Calculated properties

At the DFT-PBEsol level, zinc blende HgSe [F-43m] (+0.75% biaxial strain parallel to (001)) (remark: without LO-TO splitting) shows a highest phonon wavenumber at q = 0 (without LO–TO splitting) of 126 cm⁻¹. When unstrained HgSe (F-43m) is measured, the highest zone-centre phonon is 133 cm⁻¹ (90 K, Raman scattering).